DFT (PBE) gives BeC₂N₄H₂ (I4̄, No. 82) a net spin moment of 0.00 μB/atom. DFT (r2SCAN) predicts that CsGaF₃ (Fm3̄m, No. 225) has a calculated VBM–CBM gap of 4.78 eV. r2SCAN+rVV10 gives UNI (P4/nmm, No. 129) a calculated VBM–CBM gap of 0.00 eV. DFT (r2SCAN) gives Tl₂NpF₆ (Cmcm, No. 63) a ΔHf of -3.11 eV per atom. DFT (r2SCAN) gives Cs₃Ca₂Cl₇ (I4/mmm, No. 139) a V/N of 34.0 Å^3/atom. G₀W₀@HSE06 gives calcium peroxide (Pnma, No. 62) (start: HSE06) a minimum direct G0W0 band gap (HSE06 starting point) of 6.77 eV and a smallest vertical gap relative to the band gap Eg, both from HSE06-based G₀W₀ of 0.35 eV. r2SCAN+U gives Sr₂FeRuO₆ (P4/mmm, No. 123) a net spin moment of 0.00 μB/atom. DFT (r2SCAN) gives Li₃Zr₃N₅ (R3m, No. 160) a calculated VBM–CBM gap of 0.41 eV. PBE+U predicts that MnTcO₃ (R3c, No. 161) has an energy of the lowest non-altermagnetic order relative to the lowest altermagnetic order of 83.1 meV per magnetic atom, an average altermagnetic (AM) splitting of opposite-spin bands of 0.038 eV and a maximum altermagnetic spin splitting of 0.20 eV. hybrid DFT (HSE06) predicts that MgZn₂N₂ (P3̄m1, No. 164) has a calculated min. direct gap of 1.50 eV. DFT (r2SCAN) gives Mn₂Ni₃Sb₂ (I4̄2d, No. 122) a V/N of 15.1 Å^3/atom. r2SCAN+rVV10 predicts that Ba5Bi2O6I4 (C2/m) has a net spin moment of 0.00 μB/atom. hybrid DFT (HSE06) predicts that Zn₂Hf₃Ta₂O₁₃ (P1̄, No. 2) has a calculated VBM–CBM gap of 4.84 eV. r2SCAN+U gives Mn₂FeSiO₅ (P1̄, No. 2) a V/N of 11.0 Å^3/atom. DFT (r2SCAN) predicts that Ni₂Pt₃O₈ (R3̄m, No. 166) has a V/N of 11.9 Å^3/atom. DFT (r2SCAN) predicts that CaCuN (I4/mmm, No. 139) has a net spin moment of 0.00 μB/atom. DFT (r2SCAN) predicts that ThCr2Si2-type RbCo2Se2 (I4/mmm) has a V/N of 22.0 Å^3/atom. DFT (r2SCAN) predicts that Na₂BaVS₄ (P4̄2₁c, No. 114) has a net spin moment of 0.00 μB/atom. an optimally tuned hybrid predicts that magnesium thioaluminate (Pc, No. 7) has a calculated VBM–CBM gap of 5.95 eV. Measurements on MgAl2S4 (Pnma) find a band gap of 4.33 eV (single crystal, 13 K, optical absorption). DFT (PBEsol) predicts that tetragonal TaRu has a net spin moment of 0.00 μB/atom. DFT (r2SCAN) predicts that Li2BeGe (F-43m) has a V/N of 12.2 Å^3/atom. DFT (PBE) predicts that Pb₂SnF₆ (Cmcm, No. 63) has a calculated min. direct gap of 3.73 eV. DFT (PBE) gives germanium (P6/mmm, No. 191) a V/N of 19.4 Å^3/atom. Experimentally, Ge (Fd-3m) has a volume of 22.63 Å³/atom (diffraction). DFT (r2SCAN) predicts that Sc₃RhPt₂Sn₃ (P6̄2m, No. 189) has a ΔHf of -1.07 eV per atom. DFT (PBE) gives MgPdTe (F4̄3m, No. 216) a net spin moment of 0.00 μB/atom. DFT (r2SCAN) gives MgFe₃Co₃P₄ (P6̄m2, No. 187) a ΔHf of -0.43 eV per atom. DFT (r2SCAN) predicts that Ir2As (Fm-3m) has a ΔHf of -0.04 eV per atom. r2SCAN+D4 gives (S₂F₃)(As₂F₁₁) (P1, No. 1) a V/N of 15.1 Å^3/atom. DFT (PBE) gives NiHf(BO3)2 (R-3) a maximum on-site magnetic moment of 1.61 μB, a saturation magnetization of 0.00 T and a min(E_non-FM) − EFM of -4 meV per magnetic atom. DFT (r2SCAN) gives KNa₂BO₃ (Pmmn, No. 59) a volumetric mass density of 2.58 g/cc, an E_hull (compound itself excluded from the hull) of -20 meV atom⁻¹ and an atomisation energy per atom of 4.68 eV per atom. hybrid DFT (HSE06) gives K₂Cd₃Te₄ (P4₂/mcm, No. 132) a calculated VBM–CBM gap of 1.96 eV. Measurements on K2Cd3Te4 (phase not stated) find a band gap of 2.26 eV. DFT (r2SCAN) gives Sc₂NiPtP₂ (Pmc2₁, No. 26) a V/N of 14.8 Å^3/atom.